Simulation summary

crystal	space group	case	experiment	method	remark	maximum zone-center phonon frequency (no LO-TO splitting) [1/cm]
trigonal Ge3Si2Sn	P3m1	-1% uniaxial strain along [0001]	-	LDA	without LO-TO splitting	397
ZnHgSeTe	Pmm2	-1% biaxial strain in the (100) plane	-	PBE	without LO-TO splitting	177
tetragonal SSe2TeZn4	I-4	-	-	Stillinger-Weber (force field)	without LO-TO splitting	415
SiGe	Pmna	+1.5% shear strain between [100] and [010]	Si0.5Ge0.5 (diamond-type random alloy, Fd-3m): highest zone-centre phonon 490 cm⁻¹ (film, 300 K, Raman scattering)	PBE	without LO-TO splitting	477
Os2BSb	P21	-	-	SevenNet-l3i5 (machine-learned potential)	doubtful: it relaxed to a cell whose proportions differ from the given one's by over 8%; without LO-TO splitting	662
trigonal S2Ti	P-3m1	-3% biaxial strain in the (0001) plane	-	PBE+D3(BJ)	without LO-TO splitting	406
trigonal AsCdMg2P	P3m1	on the lattice of Mg2ZnPAs	-	PET-OMAD-S (machine-learned potential)	without LO-TO splitting	340
KO3Br	R3m	-2% biaxial strain in the (0001) plane	-	PBE	without LO-TO splitting	761
monoclinic ordered Ge0.75Si0.25	C2/m	+1% uniaxial strain along [001]	-	MACE-MPA-0 (machine-learned potential)	without LO-TO splitting	405
orthorhombic LuO7YZr2	Imma	-	-	PBEsol	without LO-TO splitting	772
γ-BrCu	-	-	highest zone-centre phonon 135 cm⁻¹ (77 K, inelastic neutron scattering)	PBE	without LO-TO splitting	119
orthorhombic O6Sr2TiZr	Amm2	-	-	PBE	without LO-TO splitting	785
orthorhombic Ge2MoSi2W	Amm2	-	-	PET-OMAD-S (machine-learned potential)	without LO-TO splitting	360
trigonal HgMgO4Zn2	P3m1	+6.75% shear strain between [0001] and [1-100]	-	PBEsol+D3(BJ)	without LO-TO splitting	611
rhombohedral AlCuO6Ti2	R3	-1.2% biaxial strain in the (0001) plane	-	r2SCAN	without LO-TO splitting	745
monoclinic BaO6PbSn2	Cm	-	-	MACE-MPA-0+D3(BJ) (machine-learned potential)	without LO-TO splitting	663
tetragonal BiKMg	P4/nmm	-	-	PET-OMAD-S (machine-learned potential)	without LO-TO splitting	240
trigonal ordered In0.5Ga0.5N	P3m1	+1.5% uniaxial strain along [1-100]	-	PET-MAD-S 1.6 (machine-learned potential)	without LO-TO splitting	656
orthorhombic CoMnNi6	Pmm2	-	-	MACE-MPA-0 (machine-learned potential)	without LO-TO splitting	270
Janus SSeSn	-	-	-	r2SCAN+D3(BJ)	without LO-TO splitting	319
tetragonal OZn	P4/nmm	-	OZn (P63mc): highest zone-centre phonon 551.7 cm⁻¹ (single crystal, 10 K, inelastic neutron scattering)	PBE+D3(BJ)	without LO-TO splitting	558
rhombohedral ClF2Rb	R-3m	-	-	PET-MAD-S 1.6 (machine-learned potential)	without LO-TO splitting	464
rhombohedral InO3Sc	R3c	-0.5% biaxial strain in the (10-10) plane	-	PBEsol	without LO-TO splitting	628
cubic CdS	F-43m	on the lattice of CdSe	CdS (F-43m): highest zone-centre phonon 246 cm⁻¹ (film, 4.1 nm, 100 K, in situ resonant Raman)	PBE	without LO-TO splitting	165